Calculated properties

1. Ta2W2Mo (Cm), (010) surface, slab thickness = 9.0 Å: r²SCAN+rVV10 density of states within about 0.2 eV of the Fermi level 0.728 states/eV per atom
2. Cs4HfZrI8Br4 (C2/m): PET-OMat-S+D3(BJ) (machine-learned potential) formation energy -1.7 eV/atom
3. K2PtF6 (P-3m1), (10-10) surface, 10.2 Å film: GGA-PBE ionization energy 5.8 eV
4. ZnHgTe2 (P-4m2): GGA-PBEsol volume 31 Å³/atom
5. Mg2MnB6 (C2/m): GGA-PBE calculated band gap 0.0 eV
6. HfSiO4 (I4_1md): GGA-PBEsol formation energy -3.1 eV/atom; vs experiment: HfSiO4 (I41/amd): formation enthalpy -2050 kJ/mol (powder, 298 K, drop solution calorimetry)
7. Hf2Ti2NbC5 (Imm2): r²SCAN density 8.870 g/cm³, mean distance to the nearest neighbour 2.231 Å, lattice constant a 3.180 Å, lattice constant b 4.489 Å, lattice constant c 15.88 Å, mean distance from C to its 6 nearest neighbours 2.247 Å
8. HfZrN (Cmmm), (100) surface, 7.5 Å film: r²SCAN density of states within about 0.2 eV of the Fermi level 0.622 states/eV per atom
9. Ti3Pt3Ge2Si (I-4m2): GGA-PBE hole mass (harmonic mean over directions) 0.686 m_e, shear modulus (Hill average) 61.99 GPa, Young's modulus (Hill average) 164.3 GPa, elastic constant C11 252.3 GPa, elastic constant C12 87.18 GPa
10. WSSe, neutral vacant W site in a sheet, supercell size: 36 atoms: r²SCAN (remark: doubtful) ionization energy 5.1 eV
11. KAgBr2 (P-3m1): r²SCAN formation energy -1.3 eV/atom
12. Ba3SrZr4O12 (Pm): rigid-ion Morse (force field) (remark: doubtful) transverse speed of sound in a polycrystal 4.151 km/s, elastic Debye temperature 561.0 K
13. CaMgSe2 (P4/mmm): r²SCAN mean electron effective mass 0.29 m_e
14. WTa (Ama2): PET-OMat-S (machine-learned potential) volume 17 Å³/atom
15. AlSb (I-4m2), (100) surface, 5.4 Å film: GGA-PBEsol work function 4.3 eV; vs experiment: AlSb (zincblende, F-43m): work function 4.86 eV
16. Sn2CGe (Pmn21): GGA-PBE density of states within about 0.4 eV of the Fermi level 0.086 states/eV per atom
17. Zn4SSeTe2 (P3m1), neutral S-on-Te antisite (site 2 of 2), 32-atom cell, from the pure elements: LAK (remark: doubtful: it includes the strain energy of another functional's geometry) formation energy -1.0 eV
18. Cu2GaScO4 (P-3m1), neutral Sc vacancy, 32-atom cell: GGA-PBEsol mean outward shift of the defect site's first shell of neighbours 0.151 Å, largest shift of a host atom 0.173 Å
19. PtPdSe4 (P2_1/c), Au substituting for Pd, 1 out of 4: rev-vdW-DF2 (remark: doubtful) lattice constant c 7.779 Å
20. GeSi3O8 (Cmmm): GGA-PBE lattice constant a 6.048 Å, lattice constant b 6.100 Å, lattice constant c 5.493 Å
21. NaTl-type LiZn: GGA-PBE density of states within about 0.2 eV of the Fermi level 0.313 states/eV per atom, mean Fermi velocity 10.05 10⁵ m/s
22. SbAs4 (C2/m), neutral As-on-Sb antisite, 30-atom host supercell, Sb-rich regime: GGA-PBE formation energy -0.1 eV
23. Bi3Se4 (R-3m): PBE+D3 volume 29 Å³/atom; vs experiment: volume 29.67 Å³/atom (diffraction)
24. Ca2SrPBi, slab model of the (110) surface, film thickness ~9 Å, plane indexed on the ordered lattice, Sb replacing the outermost Bi atoms: GGA-PBE ionization energy 3.6 eV